TaNi$_2$ (I4/mmm), +2.25% biaxial strain in the (100) plane | DFT (PBE) | V/N 13 Å^3/atom; vs experimental value: unstrained TaNi2 (I4/mmm): volume 13.23 Å³/atom (diffraction)
Ba$_2$ZrTiO$_6$ (P4/mmm), +1% biaxial strain in the (001) plane | DFT (PBE) | strain energy 2.534 meV atom⁻¹ | average in-plane stress (σ$_{xx}$ + σ$_{yy}$)/2 (tensile > 0) 3.038 GPa